Computed values

La3CuSiS7 (space group P63); r2SCAN; electric field gradient Vzz at La -8.78 ×10²¹ V/m²; electric field gradient asymmetry η at the lanthanum nucleus 0.93; La quadrupolar coupling magnitude 43.7 MHz; position of the highest-frequency peak in the lanthanum NQR spectrum 8.49 MHz; electric field gradient Vzz at Cu 7.91 ×10²¹ V/m²; electric field gradient asymmetry η at the copper nucleus 0.00
CaIBr (space group P21/m); r²SCAN+rVV10 shifted to the HSE06 gap; direct-transition absorption onset at α = 1 × 10⁴ cm⁻¹ 5.40 eV; calculated optical absorption onset relative to Eg 0.57 eV; direct-transition absorption onset at α = 10 × 10⁴ cm⁻¹ 5.65 eV; linear absorption coefficient (direct transitions, 589 nm) 0.00 per μm; ideal solar cell efficiency η (thickness L = 0.5 μm, direct absorption) 0.0 %
Zr6ZnBi (space group Pm-3); r2SCAN; shortest Zr–Zr bond length 2.72 Å; NN Zr–Zn separation 3.11 Å; NN Zr–Bi separation 3.15 Å
MgIrZnSi (space group P-3m1); r2SCAN; E_form -0.55 eV atom⁻¹
gadolinium thiophosphate (space group I4_1/acd); r2SCAN; electric field gradient Vzz at P 0.37 ×10²¹ V/m²; electric field gradient asymmetry η at the phosphorus nucleus 0.83
Ba5Ir2O9 (space group P321); r2SCAN; Pugh ratio (K/G) 2.32; longitudinal sound velocity 4.20 km/s; S-wave velocity VS 2.20 km/s; mean sound speed 2.46 km/s; TD 287 K; minimum lattice thermal conductivity 0.74 W/(m·K)
Rb2NaMnF6 (space group I4/mmm); r²SCAN+U shifted to the HSE06 gap; refractive index extrapolated to infinite wavelength 1.48; electronic contribution to the dielectric constant 2.18; refractive index at a wavelength of 589 nm 1.49; double refraction at long wavelengths 0.050; optical anisotropy Δn (589 nm) 0.053; Abbe no. 61
Ca2MgAsP (space group Cmc2_1); r2SCAN; incompressibility 49 GPa
TiVGeC (space group P-3m1); r2SCAN; density of states at the Fermi level 0.36 per eV per atom
Ba2Ag2NiO2Se2 (space group I4/mmm); r2SCAN; effective mass of holes in the a–b plane 0.63 m0; hole effective mass along c 2.3 m0
BaPtRhO6 (space group P312); r2SCAN; electric field gradient Vzz at Ba -12.4 ×10²¹ V/m²; electric field gradient asymmetry η at the barium nucleus 0.00; Ba quadrupolar coupling magnitude 70.6 MHz; position of the highest-frequency peak in the barium NQR spectrum 35.3 MHz; electric field gradient Vzz at Rh 3.86 ×10²¹ V/m²; electric field gradient asymmetry η at the rhodium nucleus 0.00
Y3GaAl3 (space group Imm2); r2SCAN; Drude plasma frequency 3.75 eV; Fermi velocity vF (rms) 5.01 ×10⁵ m/s; ρ0λ product 18.3 ×10⁻¹⁶ Ω m²; minimum plasma energy ħω_p 2.43 eV; maximum Drude plasma frequency 4.94 eV; ρλ along the most favorable axis 11.2 ×10⁻¹⁶ Ω m²
Ti3GaC (space group Pmmn); r2SCAN; per-atom electron population of the occupied Ti(3d) states 2.8; mean energy of the filled titanium 3d states measured from the Fermi level -1.83 eV; per-atom electron population of the occupied Ga(4s) states 1.2; mean energy of the filled gallium 4s states measured from the Fermi level -6.59 eV; per-atom electron population of the occupied Ga(4p) states 2.6; mean energy of the filled gallium 4p states measured from the Fermi level -2.36 eV
Hg2InSe (space group C2/m); r²SCAN+rVV10; Hg 5d projected DOS at the Fermi level (states/eV per Hg atom) 0.00; In 5s projected DOS at the Fermi level (states/eV per In atom) 0.001; In 5p projected DOS at the Fermi level (states/eV per In atom) 0.005; Se 4p projected DOS at the Fermi level (states/eV per Se atom) 0.006
Mg5Zn2In4 (space group Pbam); r2SCAN; Zn 3d projected DOS at the Fermi level (states/eV per Zn atom) 0.007; In 5s projected DOS at the Fermi level (states/eV per In atom) 0.11; In 5p projected DOS at the Fermi level (states/eV per In atom) 0.44
(NH4)2HPO4 (space group P2_1/c); r²SCAN+rVV10; V/N 8.1 Å^3/atom [experiment: volume = 8.52 Å³/atom (diffraction)]
Sc3Au2Al (space group P4/mmm); r2SCAN; average Bader charge of Sc 1.55 e; average Bader charge of Au -1.75 e; average Bader charge of Al -1.15 e
Zr3Mn2Pd (space group P4/mmm); r2SCAN; density of states at the Fermi level 0.74 per eV per atom
Li2AcInS4 (space group I-42m); r2SCAN; E_form -1.63 eV atom⁻¹
zirconium nitride (space group P6_3/mmc); r2SCAN; unscreened Drude plasma energy 5.12 eV; unscreened plasma energy (minimum over polarisation directions) 3.49 eV; energy of the lowest-lying plasmon 14.11 eV; interband absorption edge 2.02 eV; solar absorptance αs (opaque) 53 %; daylight transmittance of a 10 nm film 57 % [experiment: ZrN (Fm-3m): plasma energy = 8.08 eV (film, Drude-Lorentz fit to a published dielectric function)]
LiBiMnCl6 (space group P-31c); r²SCAN+U+rVV10; electron effective mass mn* (density of states) 2.0 m0; effective conduction band density of states (300 K) 7.3e+19 cm⁻³; E(next same-spin CB) − E(lowest CB) 0.03 eV; valence-band hole effective mass 7.3 m0; density-of-states mass md* for holes 15 m0; 300 K effective density of valence-band states NV 1.5e+21 cm⁻³
Li4PmTm3Te8 (space group R-3m); r²SCAN+rVV10; NN Li–Te separation 2.97 Å; NN Tm–Te separation 3.04 Å; NN Pm–Te separation 3.11 Å
Ti2VAl (space group Fm-3m); r2SCAN; density of states at the Fermi level 0.54 per eV per atom
C28H28N4O2S2 (space group P-1); r²SCAN+rVV10; electric field gradient Vzz at O 16.8 ×10²¹ V/m²; electric field gradient asymmetry η at the oxygen nucleus 0.47; O quadrupolar coupling magnitude 10.4 MHz; position of the highest-frequency peak in the oxygen NQR spectrum 3.00 MHz; electric field gradient Vzz at S 20.4 ×10²¹ V/m²; electric field gradient asymmetry η at the sulfur nucleus 0.77